Simulation summary

Task: estimate the rVV10 result for SnSeTe (P3m1, #156).
Answer: mean density of states in a window of roughly ±0.2 eV centred on E$_{F}$ 0.470 states/eV per atom and ⟨v$_{F}$⟩ 5.933 10⁵ m/s

Q: What does MEAM (force field) give for CoCu3 (Pmmm) (+3% biaxial strain in the (001) plane)?
A: The E$_{strained}$ − E$_{unstrained}$ is 17.19 meV atom⁻¹ and the mean biaxial stress (tension positive) is 7.488 GPa.

Q: What does mBJ give for NaTaS$_{3}$ (R3c, #161)?
A: The theoretical minimum direct energy gap is 1.264 eV.

Task: estimate the DFT-r2SCAN result for GeTiO$_{4}$ (P2$_{1}$, #4) (remark: doubtful: it includes the strain energy of another functional's geometry).
Answer: enthalpy of formation -2.45 eV per atom

Task: estimate the HSE06@PBE result for ordered Ga$_{0.75}$Al$_{0.25}$N (Amm2, #38).
Answer: theoretical energy gap 3.53 eV
Measurements on Ga0.75Al0.25N (alloy, P63mc) find a band gap of 3.95 eV (film, 106 nm, 300 K, spectroscopic ellipsometry).

Q: What does DFT-PBEsol give for a sheet of ordered SnSe$_{0.5}$Te$_{0.5}$?
A: The enthalpy of formation is -0.25 eV per atom.

Q: What does optB88-vdW give for MoSSe (P3m1, #156)?
A: The VRH shear modulus G is 29.75 GPa, the Hill Young's modulus E$_{H}$ is 73.68 GPa, the elastic tensor component C$_{11}$ is 146.5 GPa, the elastic tensor component C$_{12}$ is 6.10 GPa, the elastic tensor component C$_{13}$ is 28.30 GPa and the elastic tensor component C$_{33}$ is 47.61 GPa.

Task: estimate the DFT (LDA) result for GaAl$_{3}$As$_{3}$Bi (R3m, #160).
Answer: atomic volume 24.3 Å³/atom

Task: estimate the DFT-PBEsol result for wurtzite CdTe (P63mc).
Answer: VRH shear modulus G 14.10 GPa, Hill Young's modulus E$_{H}$ 38.04 GPa, elastic tensor component C$_{11}$ 61.81 GPa, elastic tensor component C$_{12}$ 34.71 GPa and elastic tensor component C$_{13}$ 28.16 GPa
Experiment gives CdTe (F-43m) a shear modulus of 14.2 GPa and a Young's modulus of 38 GPa (polycrystal, 298 K).

Task: estimate the DFT-PBE result for AgCrZrS$_{4}$ (P2/m, #10) (on the lattice of AgCrZrSe4).
Answer: average distance from each atom to its closest neighbor 2.556 angstrom and mean first-shell distance at the S site 2.679 angstrom

Task: estimate the rigid-ion Morse (force field) result for Sn$_{2}$SiGeO$_{8}$ (Pmmm, #47) (-1% biaxial strain in the (001) plane).
Answer: E$_{strained}$ − E$_{unstrained}$ 3.884 meV atom⁻¹ and mean biaxial stress (tension positive) -6.088 GPa

Q: What does DFT-PBEsol give for MgCdZn$_{2}$S$_{4}$ (P3m1, #156) (-1% biaxial strain in the (0001) plane) (remark: without LO-TO splitting)?
A: The highest Γ-point phonon frequency is 384 cm^-1.

Task: estimate the SevenNet-l3i5 (machine-learned potential) result for InTlBi2 (P3m1).
Answer: bulk modulus 26 GPa

Task: estimate the DFT (LDA) result for Y4Bi3Sb (Pm-3m).
Answer: atomic volume 29.2 Å³/atom

Q: What does PBE+U give for CuFeTaO$_{4}$ (P4$_{3}$22, #95)?
A: The a-axis length is 6.165 angstrom and the cell length c is 9.115 angstrom.

Q: What does rev-vdW-DF2 give for ordered PbS$_{0.5}$Se$_{0.5}$ (P4/mmm, #123)?
A: The enthalpy of formation is -0.61 eV per atom.

Task: estimate the PET-OMAD-S (machine-learned potential) result for TaNbCN (P31m, #157).
Answer: enthalpy of formation -0.85 eV per atom

Q: What does DFT-PBEsol give for Sr$_{2}$ZrNbO$_{6}$ (P4/mmm, #123) (at 6 GPa)?
A: The volume strain ε$_{V}$ is -3.152 %.

Task: estimate the PET-OMAD-S (machine-learned potential) result for BiRuO$_{3}$ (R3c, #161) (-3.6% biaxial strain in the (0001) plane).
Answer: atomic volume 11.6 Å³/atom

Q: What does DFT-PBE give for L10 iron palladium (P4/mmm, #123) (spins ferromagnetic)?
A: The enthalpy of formation is -0.06 eV per atom.

Task: estimate the DFT-PBE result for Mg$_{2}$SnGeO$_{6}$ (R3, #146) (-0.5% biaxial strain in the (0001) plane).
Answer: a-axis length 5.154 angstrom, cell length c 14.06 angstrom, density 5.173 g/cc, average distance from each atom to its closest neighbor 1.973 angstrom, d$_{min}$(Mg–first shell) 2.030 angstrom and longest Mg bond length in the first coordination shell 2.234 angstrom

Q: What does DFT-PBEsol give for PbSnZr$_{2}$O$_{6}$ (P4/mmm, #123)?
A: The a-axis length is 4.135 angstrom, the cell length c is 8.270 angstrom, the density is 7.097 g/cc and the average distance from each atom to its closest neighbor is 2.237 angstrom.

Task: estimate the DFT-PBEsol result for Y$_{4}$GaN$_{5}$ (R-3m, #166).
Answer: theoretical energy gap 0.46 eV

Task: estimate the PBE+D3(BJ) result for CuBiCl$_{4}$ (C2/m, #12).
Answer: density 4.511 g/cc, average distance from each atom to its closest neighbor 2.622 angstrom, a-axis length 11.96 angstrom, b lattice parameter 3.826 angstrom, cell length c 6.709 angstrom and ∠(a, c) of the conventional cell 96.52 °